First-principles data

With GGA-PBE, we obtain for the (10-10) surface of ZrHfC2 (space group #166) (3.8 Å thick) an electron affinity of 3.27 eV. In the lab, AgCl (Fm-3m) shows an electron affinity of 3 eV. With GGA-PBEsol, we obtain for the (001) surface of rock-salt AgCl (space group Fm-3m) (10.9 Å film) an electron affinity of 4.50 eV. Experimentally, SnS2 (P-3m1) has an electron affinity of 4.16 eV (single crystal, 300 K, slight surface contamination, possible band bending, XPS and IPES). Calculations on a 2D sheet of 4H-stannic sulfide (space group #186) (1 ML) with DFT-LDA yield an electron affinity of 5.53 eV. With rev-vdW-DF2, we obtain for a sheet of CrPS4 (space group C2/m) (2 layers) an electron affinity of 5.25 eV. As measured, GaAs (F-43m) has an electron affinity of 4.07 eV (p-type). Calculations on the (10-10) surface of wurtzite gallium monoarsenide (space group #186) (6.9 Å thick) with GGA-PBEsol yield an electron affinity of 3.94 eV. Calculations on the (11-20) surface of Zn3MgS2Te2 (space group #156) (8.3 Å thick) with GGA-PBE yield an electron affinity of 3.50 eV. With DFT-LDA, we obtain for a 2D sheet of MoWS3Se (space group #6) (1 ML) (remark: doubtful) an electron affinity of 4.47 eV. With HSE06@PBE, we obtain for the (010) surface of Al2AsP (space group Pmc21) (6.8 Å film) an electron affinity of 3.63 eV. Experiment gives ZnTe (F-43m) an electron affinity of 3.5 eV (approximate value). With GGA-PBE, we obtain for the (110) surface of ZnTe (space group F-43m) (8.5 Å film) an electron affinity of 2.67 eV. Calculations on the (110) surface of 3C-carborundum (space group #216) (d_slab = 7.7 Å, hydrogen termination) with HSE06 hybrid DFT yield an electron affinity of 2.74 eV. With GGA-PBEsol, we obtain for the (001) surface of SnGeO4 (space group #88) (10.7 Å thick) an electron affinity of 6.59 eV. Calculations on the (11-20) surface of Hg2Cd2S3Se (space group #156) (8.5 Å thick) with GGA-PBE yield an electron affinity of 4.61 eV. With r2SCAN meta-GGA, we obtain for the (11-20) surface of Al2GaP2As (space group #156) (7.8 Å thick) an electron affinity of 4.23 eV. With GGA-PBEsol, we obtain for the (11-20) surface of SnSiGe2 (space group R3m) (6.2 Å film, hydrogen-capped) an electron affinity of 3.42 eV. In the lab, GeS (Pnma) shows an electron affinity of 4.11 eV (photoemission ionisation energy minus band gap). Calculations on the (11-20) surface of GeS (germanium(II) sulfide) (space group #160) (15.0 Å thick) with r2SCAN meta-GGA yield an electron affinity of 4.01 eV. Measurements on the (110) surface of ZnS (F-43m) find an electron affinity of 3.8 eV ((110) face, photoemission ionisation energy minus band gap). Calculations on the (110) surface of zinc-blende ZnS (space group #216) (3.9 Å thick) with PBEsol+D3 yield an electron affinity of 3.00 eV.